According to HSE, mercury zinc sulfide (Hg3ZnS4) [I-42m] has a calculated bandgap of 1.0 eV.
According to DD-r2SCANH with spin-orbit coupling, zincblende CdS has a calculated bandgap of 2.6 eV. In experiments on it, the band gap is 2.4 eV (zincblende, 300 K, direct).
At the rev-vdW-DF2 level, Ba2ZnN2 [I4/mmm] shows a calculated bandgap of 0.5 eV.
At the r²SCAN level, eta′-Cu6Sn5 shows a calculated bandgap of 0.0 eV. In experiments on Cu6Sn5 (C2/c), the band gap is 0 eV (metallic, no gap).
According to r²SCAN, titanium lead oxide (Ti3PbO) [Cmcm] has a calculated bandgap of 0.0 eV.
At the HSE06+D3 level, La5O2NS4 [C2/m] shows a calculated bandgap of 2.2 eV.
At the HSE level, RbH3P2O6 [P-1] shows a calculated bandgap of 7.5 eV.
At the HSE level, zinc-blende CdTe [F-43m] shows a calculated bandgap of 1.5 eV. In the lab, it shows a band gap of 1.5 eV (zinc blende).
According to G0W0 with spin-orbit coupling, BeSiAsP [Cc] has a calculated bandgap of 1.9 eV.
At the r²SCAN level, Sr2Pd4Tl3 intermetallic [Cmce] shows a calculated bandgap of 0.0 eV.
According to HSE, MgV4O10 [Amm2] has a calculated bandgap of 1.9 eV.
At the HSE level, aluminum selenide (Al2Se3) [Cc] shows a calculated bandgap of 2.9 eV. In the lab, Al2Se3 (Cc) shows a band gap of 3.1 eV.
According to DD-r2SCANH with spin-orbit coupling, AgZn2InS4 [I-4] has a calculated bandgap of 2.5 eV. Experiment gives Ag0.5In0.5ZnS2 (alloy) an optical gap of 1.95 eV (solid solution of ZnS and AgInS2).
According to HSE, Mg2Ge3O8 [P4332] has a calculated bandgap of 5.4 eV.
At the r2SCAN+rVV10 level, Y4AgZn3 intermetallic [R-3m] shows a calculated bandgap of 0.0 eV.
At the HSE level, FeZrSbO6 [P21/c] shows a calculated bandgap of 3.9 eV.